NaP$_{4}$N$_{7}$ [C2/c, No. 15]; HSE06; theoretical band gap 5.82 eV
Bi$_{4}$Zn$_{3}$Ni$_{3}$O$_{16}$ [P2$_{1}$/c, No. 14]; r²SCAN+U (remark: the magnetic order is undecided); magnetic moment 0.08 μB/atom
Ho$_{3}$ScO$_{6}$ [R$\bar{3}$, No. 148]; HSE06; volume 13.8 Å³/atom
CdMoTeO6 [P-421m]; r²SCAN+D4; lowest optical vibration at Γ 44 cm⁻¹; highest vibration at Γ, with the longitudinal shift 979 cm⁻¹; static permittivity across the layers 7.48
LiSiB [P6$_{3}$mc, No. 186]; r²SCAN+rVV10; volume 10.3 Å³/atom
Mg$_{2}$Si [Fm$\bar{3}$m, No. 225]; HSEsol; electronic permittivity 12.92; lowest optical vibration at Γ 267 cm⁻¹; highest vibration at Γ, with the longitudinal shift 358 cm⁻¹ [lab value: electronic permittivity = 13.3 (300 K, quoted from Madelung's handbook)]
Au$_{2}$InGa$_{2}$ [P6$_{3}$/mmc, No. 194]; r2SCAN; resistivity at 300 K of a square wire 8 nm wide in r2SCAN 21.8 μΩ cm
CaBi$_{4}$O$_{9}$ [P2/c, No. 13], (111) surface plane; r²SCAN+rVV10; surface energy 0.66 J/m2